Computed values

Task: estimate the DFT-PBEsol result for Mg2CdZn3O6 in Cm, No. 8.
Answer: formation energy -1.77 eV per atom

Task: estimate the DFT-r2SCAN result for the (100) surface of TiNiGe2 in Pmn21 (9.7 Å film).
Answer: surface energy 1.21 J/m²

Task: estimate the DFT-PBEsol result for a (100)-oriented La3Pb7 surface in Cmmm, No. 65 (7.1 Å film).
Answer: computed band gap 0.00 eV

Task: estimate the DFT-PBEsol result for ordered Mg0.5Cd0.5ZnSnO4 in C2/m, No. 12.
Answer: mean distance from Mg to its 6 nearest neighbours 2.109 Å and mean distance from Cd to its 6 nearest neighbours 2.236 Å

Task: estimate the DFT-PBE result for the (10-11) surface of alpha-Ga2O3 in R-3c (6.2 Å film).
Answer: electron affinity 4.99 eV
In the lab, Ga2O3 (C2/m) shows an electron affinity of 4 eV.

Q: What does DFT-PBEsol give for ordered Mg0.2Zn0.8S0.2Se0.8 in R3m, No. 160?
A: The computed smallest direct gap is 1.373 eV.

Task: estimate the DFT-PBEsol result for chalcopyrite silver selenogallate.
Answer: volume 24.3 Å³ per atom
Experiment gives it a volume of 24.26 Å³/atom (diffraction).

Task: estimate the DFT-PBEsol result for a neutral Al antisite on the N site (next to 6 Al) in GaAl2N3 in P-3m1, No. 164 (24-atom cell) (remark: doubtful: the moment doesn't fit the electron count, so bands are partly filled on this k-mesh).
Answer: net spin moment of the cell 0.625 μB and largest spin moment on one atom 0.092 μB

Q: What does PET-MAD-S 1.6 (machine-learned potential) give for Bi substituting for Ge in GeSi5 in C2/m, No. 12 (1 in 6)?
A: The substitution energy is 1.36 eV.

Task: estimate the DFT-PBE result for LiGe2N3 in Cmc21.
Answer: volume 11.4 Å³ per atom

Q: What does DFT-PBE give for a (11-20)-oriented ordered PbS0.5Te0.5 surface in R-3m, No. 166 (4.4 Å film)?
A: The surface energy is 0.16 J/m².

Q: What does rVV10 give for ordered GeS0.25Te0.25Se0.5 in Pm, No. 6?
A: The bulk modulus is 27 GPa.

Task: estimate the mBJ result for Mg substituting for Ga in GaAl2As3 in P3m1, No. 156 (1 in 4) (remark: doubtful: the moment doesn't fit the electron count, so bands are partly filled on this k-mesh).
Answer: net spin moment of the cell 0.550 μB and largest spin moment on one atom 0.081 μB

Q: What does DFT (LDA) give for a (11-20)-oriented ordered Ge0.75Si0.25 surface in R3m, No. 160 (12.0 Å film, hydrogen-capped)?
A: The computed band gap is 0.81 eV.

Q: What does DFT (LDA) give for a (100)-oriented Cu2Zn surface in C2/m, No. 12 (7.9 Å film)?
A: The work function is 4.51 eV.

Task: estimate the revPBE result for a (100)-oriented Hf4AuCu surface in C2/m, No. 12 (5.7 Å film).
Answer: work function 3.07 eV